Computed values

RbNaHgCl4 in P2_1, no. 4 / HSE06 hybrid DFT / computed direct band gap: 3.87 eV
LaZrAs in I4/mmm, no. 139 / r2SCAN meta-GGA / density: 6.77 g/cm^3 / energy relative to competing phases: 93 meV per atom / cohesion energy: 5.30 eV atom⁻¹ / DOS(EF): 0.55 per eV per atom
GdAgAu in Imm2, no. 44 / r2SCAN meta-GGA / compression modulus: 87 GPa
PbHgF4 in I4_1/amd, no. 141 / HSE06 hybrid DFT / computed E_gap: 3.90 eV
CsNa4Au in I4/mcm, no. 140 / r2SCAN meta-GGA / V/N: 43.7 Å3/atom
Ni5Mn2O8 in Immm, no. 71 / r2SCAN+U / density: 5.94 g/cm^3 / energy relative to competing phases: 34 meV per atom
Cs2NiO2 in I4/mmm, no. 139 / GGA-PBE / maximum atomic magnetic moment μ_max: 1.17 μB / saturation magnetization: 0.00 T / energetic preference for ferromagnetism over the lowest-lying alternative ordering: -6 meV per magnetic atom
manganic oxide (Mn2O3) in Ibca, no. 73 / r2SCAN+U / maximum atomic magnetic moment μ_max: 3.46 μB / saturation magnetization: 1.76 T / Fermi-level spin polarization magnitude: 100 % / energetic preference for ferromagnetism over the lowest-lying alternative ordering: 16 meV per magnetic atom [measured: Mn2O3 (Pbca): ordered moment = 3.3 μB (for Mn, 2 K, neutron powder diffraction)]
Ni-diopside (CaNiSi2O6) / r2SCAN+U / maximum atomic magnetic moment μ_max: 1.73 μB / saturation magnetization: 0.00 T / energetic preference for ferromagnetism over the lowest-lying alternative ordering: -2 meV per magnetic atom
orthorhombic Li2CoCl4 spinel / r2SCAN+rVV10 / E_form: -1.66 eV atom⁻¹
vanadium ferrite (Fe2VO4) in R3m, no. 160 / r2SCAN meta-GGA / computed E_gap: 0.00 eV
LuYO3 in Cm, no. 8 / r2SCAN meta-GGA / density: 7.78 g/cm^3 / energy relative to competing phases: 32 meV per atom / cohesion energy: 7.23 eV atom⁻¹
plumbous hydroxide (Pb(OH)2) in Pnnm, no. 58 / r2SCAN+rVV10 / V/N: 13.2 Å3/atom
NaMn2O4 in C2/m, no. 12 / GGA-PBE / maximum atomic magnetic moment μ_max: 3.13 μB / saturation magnetization: 0.45 T / Fermi-level spin polarization magnitude: 100 % / energetic preference for ferromagnetism over the lowest-lying alternative ordering: -62 meV per magnetic atom
YCu2As2 in P-3m1, no. 164 / r2SCAN meta-GGA / density: 6.54 g/cm^3 / energy relative to competing phases: 27 meV per atom / cohesion energy: 4.25 eV atom⁻¹ / DOS(EF): 0.43 per eV per atom
MgScO(BO3) in C2/m, no. 12 / GGA-PBE / V/N: 10.5 Å3/atom